Simulation summary

Q: What does r²SCAN give for hexagonal Fe2 Ge1 Si1 [P-6m2]?
A: The net spin moment is 0.89 Bohr magnetons per atom.
Measurements on FeSi0.5Ge0.5 (alloy, cubic FeSi type, P213) find a saturation moment per atom of 0.1 μB (polycrystal, 5 K, spontaneous moment, SQUID magnetometry).

Q: What does GGA-PBEsol give for the (010) facet of orthorhombic B1 Ga1 Mn2 [Pmn21] (6.5 Å film)?
A: The net spin moment is 1.05 Bohr magnetons per atom.

Q: What does DFT-LDA give for monoclinic Mo1 Pt1 S3 Se1 [Pm]?
A: The net spin moment is 0.00 Bohr magnetons per atom.

Task: estimate the GGA-PBEsol result for the (110) facet of orthorhombic Co1 Mn1 Ni1 Pt1 [Pmm2] (8.5 Å film).
Answer: net spin moment 1.58 Bohr magnetons per atom

Q: What does r2SCAN+rVV10 give for cubic chromium monotelluride (CrTe) [Fm-3m]?
A: The net spin moment is 2.00 Bohr magnetons per atom.
In the lab, CrTe (NiAs-type hexagonal, P63/mmc) shows a saturation moment per atom of 1.15 μB (2 K, vibrating sample magnetometry).

Task: estimate the r²SCAN result for CsCl-type iron monoaluminide.
Answer: net spin moment 0.39 Bohr magnetons per atom

Q: What does GGA-PBE give for the (100) facet of monoclinic Ni3 Pd2 [C2/m] (11.2 Å film)?
A: The net spin moment is 0.57 Bohr magnetons per atom.

Task: estimate the GGA-PBE result for the (11-20) surface of L11 NiCu [R-3m] (8.8 Å film).
Answer: net spin moment 0.16 Bohr magnetons per atom

Task: estimate the GGA-PBE result for the (100) facet of tetragonal As2 Ba1 Co1 Cu1 [I-4m2] (6.2 Å film).
Answer: net spin moment 0.00 Bohr magnetons per atom

Task: estimate the GGA-PBE result for cubic Al3 Co4 Fe1 [Im-3m].
Answer: net spin moment 0.62 Bohr magnetons per atom

Q: What does GGA-PBE give for the (110) facet of half-Heusler MnPtSb (6.5 Å film)?
A: The net spin moment is 1.34 Bohr magnetons per atom.

Task: estimate the GGA-PBE result for a (0001)-oriented slab of Ir2 Ni1 (about 13 Å thick ({111} on the underlying cubic axes), with Rh for the outermost Ir).
Answer: net spin moment 0.42 Bohr magnetons per atom

Task: estimate the GGA-PBE result for the (010) surface of FeCoB2 [P21/m] (7.5 Å film).
Answer: net spin moment 0.27 Bohr magnetons per atom

Task: estimate the GGA-PBEsol result for a (110)-oriented slab of Co1 Ti1 (about 8 Å thick, with Ga for the outermost Ti).
Answer: net spin moment 0.12 Bohr magnetons per atom

Q: What does GGA-PBE give for the (010) facet of orthorhombic Fe3 Mn1 [Cmmm] (4.0 Å film) (remark: doubtful)?
A: The net spin moment is 1.64 Bohr magnetons per atom.

Task: estimate the PBE+U result for rhombohedral cobalt metastannate (CoSnO3) [R3c] (remark: not the ground state).
Answer: net spin moment 0.60 Bohr magnetons per atom

Q: What does DFT-LDA give for α-titanium trichloride?
A: The net spin moment is 0.25 Bohr magnetons per atom.

Task: estimate the GGA-PBEsol result for the (100) facet of monoclinic Co1 Cu2 [C2/m] (12.2 Å film).
Answer: net spin moment 0.50 Bohr magnetons per atom

Q: What does PBE+D3(BJ) give for monoclinic C2 Mn1 O6 [P21/c]?
A: The net spin moment is 0.33 Bohr magnetons per atom.

Q: What does GGA-PBEsol give for the (100) surface of Cu2Sb-type MnAlGe [P4/nmm] (7.7 Å film)?
A: The net spin moment is 0.78 Bohr magnetons per atom.

Task: estimate the GGA-PBE result for orthorhombic Co1 Ge1 Ni1 Si1 V2 [I212121].
Answer: net spin moment 0.14 Bohr magnetons per atom

Q: What does GGA-PBEsol give for CsCl-type MnRh?
A: The net spin moment is 2.02 Bohr magnetons per atom.

Task: estimate the RPBE result for cubic Mn1 Os1 Ti2 [Fm-3m].
Answer: net spin moment 0.16 Bohr magnetons per atom

Task: estimate the WC result for the (111) facet of L12 Ni3Fe (4.1 Å film).
Answer: net spin moment 1.18 Bohr magnetons per atom